LDA gives InPd8 (I4/mmm) a volume of 14.6 Å³/atom.

r²SCAN+SOC gives PtV (P4/mmm) (remark: doubtful: it includes the strain energy of another functional's geometry) a formation energy of -0.60 eV/atom.

GGA-PBEsol gives MnCu2GeS4 (I-42m) ((001) in-plane biaxial strain of +2%) a density of states within about 0.2 eV of the Fermi level of 0.104 states/eV per atom, a spin polarisation near the Fermi level of 6.22 %, a largest spin moment on one atom of 3.989 μB, an energy relative to the unstrained cell of 3.940 meV/atom and a mean in-plane stress, positive in tension of 1.775 GPa. As measured, unstrained MnCu2GeS4 (Pmn21) has an ordered moment of 4.3 μB (for Mn, neutron diffraction).

HSE predicts that SnNaPO5 (C2/c) has a mean distance from the Sn site to its 6 nearest neighbours of 2.058 Å.

GGA-PBEsol predicts that SnGeTe2 (R-3m) has a computed band gap of 0.00 eV.

r²SCAN gives Sn3Au3CoIn2 (P3m1) (remark: not the ground state) a density of states within about 0.2 eV of the Fermi level of 0.497 states/eV per atom, a spin polarisation near the Fermi level of -43.48 % and a largest spin moment on one atom of 2.183 μB.

r²SCAN predicts that Mn5B3 (I4/mcm) has a bulk modulus of 194 GPa.

DD-r²SCANH predicts that Mn2PbF6 (P-31m) has a largest spin moment on one atom of 4.673 μB.

WC gives Ni2CoSi3 (P4/mmm) (remark: doubtful: it includes the strain energy of another functional's geometry) a formation energy of -0.42 eV/atom.

OFR2 gives AuCl3 (P2_1/c) ([001], [010] shear strain component = +1.5%) a median energy of the optical transitions of 4.154 eV.

LDA gives ZnHgMg2SeTe3 (Pmm2) a computed band gap of 0.94 eV.

GGA-PBEsol gives BaFePtO6 (P-31c) (no spin) a volume of 13.9 Å³/atom.

SevenNet-0+D3(BJ) (machine-learned potential) gives Al4Ga4Te3SeS4 (P3m1) (ε_[11-20] = -4.5%, uniaxial) an energy relative to the unstrained cell of 7.112 meV/atom and a uniaxial stress, positive in tension of -2.010 GPa.

r²SCAN predicts that Mg2Zn5S5Se2 (R3m) has a hole mass (harmonic mean over directions) of 0.475 m_e.

MACE-MPA-0 (machine-learned potential) gives ZnFe4Ta (F-43m) a longitudinal speed of sound in a polycrystal of 5.398 km/s, a transverse speed of sound in a polycrystal of 2.849 km/s and an elastic Debye temperature of 404.5 K.

TM gives alpha-TeO2 (P41212) a computed band gap of 3.02 eV. In the lab, TeO2 (P41212) shows an optical gap of 3.75 eV (α).

HSE06+D3 gives C6H8N2 (P2_1/c) an electron effective mass of 2.00 m_e.

r²SCAN gives HgAg2GeS4 (Pmn2_1) (constrained to the Ag2HgGeSe4 lattice) an onset of strong absorption (10 per μm) of 1.988 eV, a reflectance at 589 nm of 25.76 %, a refractive index at 589 nm of 2.952, an extinction coefficient at 589 nm of 0.535, a refractive index at 193 nm of 2.237 and an extinction coefficient at 193 nm of 1.380.

GGA-PBEsol gives ZnSn2O2Cl2 (C2/m) a computed smallest direct gap of 2.293 eV.

HSE gives CrCuTe2 (R-3m) (at 6 gigapascals) (remark: doubtful: it relaxed to a cell whose proportions differ from the given one's by over 8%) a magnetic moment of 0.75 μB/atom.

LDA (VWN) gives h-BN (ε_[1-100] = +1%, uniaxial) a computed smallest direct gap of 3.372 eV. In experiments on BN (hexagonal (layered), P63/mmc), the smallest direct gap is 6.42 eV (film, 300 K, photocurrent excitation spectroscopy).

GGA-PBEsol gives Al3CuLiNiY3 (P-62c) ((0001) in-plane biaxial strain of +0.8%) a volume of 19.0 Å³/atom.

GGA-PBEsol predicts that TcBa2Se4 (I4/mmm) has a density of states within about 0.2 eV of the Fermi level of 0.641 states/eV per atom.

GGA-PBEsol gives WAlCu (I4mm) a density of states within about 0.2 eV of the Fermi level of 0.418 states/eV per atom and a mean Fermi velocity of 5.097 10⁵ m/s.

r²SCAN predicts that Cd3MgS3Te (P3m1) has a formation energy of -0.89 eV/atom.

PBEsol+DMFT gives NbS (P4/nmm) a largest lasting moment of a d shell in the paramagnet of 0.118 μB, a largest instantaneous moment of a d shell of 1.668 μB and a mass enhancement of the quasiparticles of 1.124.

vdW-DF gives Zn4Sn4Te3Se5 (Cmm2) (Cmm2 chemical order, 42% hetero-pairs) (remark: doubtful: it includes the strain energy of another functional's geometry) an energy relative to the Cmm2 order with 58% unlike pairs of 0.856 meV/atom.

OFR2 predicts that Sn3CuAg8 (P3m1) (at 0.5 gigapascals) (remark: doubtful) has a density of states within about 0.4 eV of the Fermi level of 0.359 states/eV per atom.

PET-MAD-S 1.6 (machine-learned potential) gives KAgC2N2 (R-3m) a lowest optical phonon at the zone centre (negative if imaginary) of 47.20 cm⁻¹.

MGGAC gives Ti2VSi3C6 (P3m1) a density of states within about 0.4 eV of the Fermi level of 0.263 states/eV per atom.

PET-MAD-S 1.6 (machine-learned potential) gives Zn5MgS6 (C222) a shear modulus (Hill average) of 31.11 GPa, a Young's modulus (Hill average) of 81.59 GPa, a Poisson's ratio (Hill average) of 0.311, a longitudinal speed of sound in a polycrystal of 5.505 km/s, a transverse speed of sound in a polycrystal of 2.881 km/s and an elastic Debye temperature of 353.0 K.

SevenNet-l3i5 (machine-learned potential) gives Al3NiPt2Zr2Hf (Ima2) a formation energy of -0.93 eV/atom.